First-principles data

ordered InP0.2As0.8 (I-4m2, No. 119) / PET-OMat-S+D3(BJ) (machine-learned potential) / cell volume per atom: 28.0 Å^3/atom
CsBe2BO3F2 (R32) / GGA-PBE / cell volume per atom: 14.2 Å^3/atom; vs expt.: volume 13.58 Å³/atom (293 K, diffraction)
CaF2-type CoSi2, -2% (001) biaxial strain / PW91 / cell volume per atom: 12.8 Å^3/atom; vs expt.: unstrained CoSi2 (Fm-3m): volume 12.87 Å³/atom (diffraction)
ordered Ge0.8125Sn0.1875 (Cm, No. 8) / PET-OMat-S (machine-learned potential) / cell volume per atom: 26.3 Å^3/atom
AuSbTe2 (R3m, No. 160), -4.5% (11-20) biaxial strain / PET-OMAD-S (machine-learned potential) / cell volume per atom: 25.4 Å^3/atom
TaNb4N5 (C2/m), at 5 GPa / r²SCAN / cell volume per atom: 10.7 Å^3/atom
HfMoNbO8Zr (P2, No. 3) / LDA / cell volume per atom: 13.2 Å^3/atom
AsBiF12Li2 (P-1, No. 2) / GGA-PBE (remark: doubtful) / cell volume per atom: 13.9 Å^3/atom
TiRuO3 (R3c), at 2.5 GPa / PET-MAD-S 1.6 (machine-learned potential) (remark: doubtful: it relaxed to a cell whose proportions differ from the given one's by over 8%) / cell volume per atom: 10.2 Å^3/atom
CdAl (R-3m) / PW91 / cell volume per atom: 20.1 Å^3/atom
AgCuSi4Zr2 (P-4m2, No. 115), [110] axis strained uniaxially by +0.5% / PET-OMat-S (machine-learned potential) / cell volume per atom: 16.4 Å^3/atom
vacancy-ordered double perovskite Cl6Cs2Sn, +1% (001) biaxial strain / GGA-PBE / cell volume per atom: 34.7 Å^3/atom; vs expt.: unstrained Cl6Cs2Sn (Fm-3m): volume 30.78 Å³/atom (diffraction)
normal spinel Mg2O4Sn (Fd-3m, No. 227) / LDA / cell volume per atom: 11.0 Å^3/atom
CdHgSbCl (P3m1), at 0.5 GPa / GGA-PBE / cell volume per atom: 34.8 Å^3/atom
LuScO3 (C2/m) / GGA-PBE / cell volume per atom: 13.2 Å^3/atom
h-BN / GFN1-xTB (tight binding) / cell volume per atom: 9.2 Å^3/atom; vs expt.: volume 9.04 Å³/atom (diffraction)
BaO6PbTi2 (P4/mmm, No. 123) / GGA-PBE / cell volume per atom: 12.8 Å^3/atom
B2 TiNi (Pm-3m) / EAM (force field) / cell volume per atom: 14.2 Å^3/atom; vs expt.: TiNi (P21/m): volume 13.73 Å³/atom (diffraction)
ordered LiCl0.8Br0.2 (I4/mmm, No. 139), P = 16 GPa / PW91 / cell volume per atom: 13.4 Å^3/atom
ordered In0.5Al0.5Sb (P-4m2, No. 115) / PET-OMat-S (machine-learned potential) / cell volume per atom: 33.2 Å^3/atom
Cr5La3O14Pb (P321, No. 150) / PBE+U / cell volume per atom: 13.9 Å^3/atom
Pb7SnS4Se4 (Cmmm) / MACE-MPA-0 (machine-learned potential) / cell volume per atom: 28.5 Å^3/atom
InAlS3 (P63/mmc), -0.5% uniaxial strain along [11-20] / SevenNet-l3i5 (machine-learned potential) / cell volume per atom: 21.2 Å^3/atom
MgZnO2 (C2/m), +1% uniaxial strain along [010] / r²SCAN / cell volume per atom: 9.6 Å^3/atom